First-principles data

MACE-MPA-0 (machine-learned potential) predicts that Pt₆CuAl (P4/mmm, tetragonal) has a formation energy per atom of -0.39 eV/atom. GGA-PBEsol gives Mg3ZnO4 (Cmmm) a θD^el of 760.4 K. DFT-LDA predicts that Cd₂SSe (P-4m2, tetragonal) has a calculated band gap of 0.56 eV. vdW-DF-C09 gives PbCdSSe (R3m) (remark: without LO-TO splitting) a top zone-centre optical mode of 209 cm-1. GGA-PBEsol gives GeSi5N8 (Pm) (+1.6% biaxial strain in the (001) plane) a calculated smallest valence-to-conduction band gap at the same k-point of 3.961 eV. GGA-PBE predicts that Pt₃In₃Sn₂ (Pmm2, orthorhombic) has a volumetric mass density of 10.41 g/cm^3, an average nearest-neighbour interatomic distance of 2.791 Å, a length of lattice vector a of 2.973 Å, a b lattice parameter of 8.699 Å, a c of 7.201 Å and a d_avg (In site to first-shell neighbours) of 2.833 Å. PET-OMAD-S (machine-learned potential) predicts that rhombohedral lanthanum gallate (-1.5% (0001) biaxial strain) has a lowest zone-center optical phonon frequency (negative if imaginary) of 103.0 cm-1. GGA-PBE gives TiVO₄ (Cmmm, orthorhombic) (+3% (001) biaxial strain) a degree of spin polarisation around EF of 99.01 %, a max. atomic spin moment ms of 0.986 μB, a strain energy of 17.81 meV atom⁻¹ and an average in-plane stress (σxx + σyy)/2 (tensile > 0) of 8.967 GPa. MACE-MPA-0 (machine-learned potential) gives cinnabar-type mercury telluride (under 1 GPa pressure) a lowest zone-center optical phonon frequency (negative if imaginary) of 25.13 cm-1. PET-OMat-S (machine-learned potential) predicts that CdHgBe₂S₄ (P3m1, trigonal) has a lowest zone-center optical phonon frequency (negative if imaginary) of 27.45 cm-1. r²SCAN gives RbNiPbF₇ (Cmcm, orthorhombic) a net magnetic moment μ of 0.00 Bohr magnetons per atom. rigid-ion Morse (force field) predicts that Ba₂ZrTiO₆ (P4/mmm, tetragonal) (-2.25% (001) biaxial strain) has a volume per atom of 13.4 A^3/atom. GGA-PBEsol predicts that Zn₄SnSiO₈ (I-4, tetragonal) (-1% (110) biaxial strain) has a strain energy of 1.320 meV atom⁻¹ and an average in-plane stress (σxx + σyy)/2 (tensile > 0) of -1.691 GPa. r2SCAN+rVV10 gives WMoSSe₃ (Cm, monoclinic) a calculated smallest valence-to-conduction band gap at the same k-point of 1.408 eV. PBE+D3(BJ) gives PNbS₄ (Cm, monoclinic) a direction-averaged hole mass mh (harmonic mean) of 0.656 m_e. revPBE predicts that SrAg4Sb2 (R-3m) has a DOS within ~0.2 eV of EF of 0.129 states/eV per atom. MACE-MPA-0 (machine-learned potential) predicts that SrPbTiSnS₆ (F-43m, cubic) (remark: without LO-TO splitting) has a top zone-centre optical mode of 422 cm-1. MACE-MPA-0 (machine-learned potential) predicts that cobalt orthosilicate (Fd-3m, cubic) has a volume per atom of 10.0 A^3/atom. In experiments on Co2SiO4 (Pnma), the volume is 10.54 Å³/atom (diffraction). SevenNet-l3i5 (machine-learned potential) predicts that Ca2FeI6 (Fm-3m) has a formation energy per atom of -0.81 eV/atom. GGA-PBE gives chalcostibite CuSbS2 (Pnma) (-0.8% biaxial strain in the (001) plane) a direction-averaged hole mass mh (harmonic mean) of 2.145 m_e, a strain energy of 0.856 meV atom⁻¹ and an average in-plane stress (σxx + σyy)/2 (tensile > 0) of -0.740 GPa. LAK gives K₂Ca₂AsBi (P4mm, tetragonal) a stiffness matrix element C33 of 39.80 GPa, a stiffness matrix element C44 of 7.30 GPa, a Hill-averaged Poisson ratio of 0.274, a longitudinal sound speed in the polycrystalline material of 3.424 km/s, a shear sound speed (polycrystalline) of 1.911 km/s and a θD^el of 189.3 K. PET-OMAD-S (machine-learned potential) gives HfZr2CN2 (P3m1) a lowest zone-center optical phonon frequency (negative if imaginary) of 123.1 cm-1. r²SCAN predicts that Ag2InSn (Cmmm) has a calculated band gap of 0.00 eV. rev-vdW-DF2 predicts that ScGe₂SbTe₅ (P3m1, trigonal) (uniaxial [1-100] strain of +0.8%) has a length of lattice vector a of 4.237 Å, a c of 17.02 Å, a volumetric mass density of 5.989 g/cm^3, an average nearest-neighbour interatomic distance of 2.929 Å, a shortest Sb–neighbor distance in the first coordination shell of 2.972 Å and a longest Sb bond length in the first coordination shell of 3.266 Å. GGA-PBE predicts that NbVN₂ (Pmma, orthorhombic) has a DOS within ~0.2 eV of EF of 0.325 states/eV per atom. PBE0@PBE gives 14H-silicon carbide (P3m1, trigonal) (+1% (0001) biaxial strain) a calculated smallest valence-to-conduction band gap at the same k-point of 4.608 eV. In the lab, unstrained SiC (3C, F-43m) shows a smallest direct gap of 5.8 eV (X5v-X1c critical point transition, assigned with band calculation, reflectivity). PBE+D3(BJ) predicts that defect chalcopyrite zinc gallium selenide (I-4, tetragonal) has a calculated smallest valence-to-conduction band gap at the same k-point of 1.498 eV. Experiment gives ZnGa2Se4 (I-4) a band gap of 2.2 eV (defect chalcopyrite, 298 K, approximate). PET-MAD-S 1.6+D3(BJ) (machine-learned potential) gives Li₂Al₂Se₃Te (C2, monoclinic) a bulk modulus B of 38 GPa. GGA-PBEsol gives Ni (Im-3m) a DOS within ~0.2 eV of EF of 1.891 states/eV per atom and a ⟨vF⟩ of 2.821 10⁵ m/s. GGA-PBEsol predicts that Ba₂HgGa₂O₆ (R-3m, rhombohedral) has a calculated band gap of 0.63 eV. GGA-PBEsol predicts that Heusler MnRu₂Si (Fm-3m, cubic) has a formation energy per atom of -0.44 eV/atom. GGA-PBE predicts that RuNiSi₂ (P2₁, monoclinic) (remark: without LO-TO splitting) has a top zone-centre optical mode of 423 cm-1.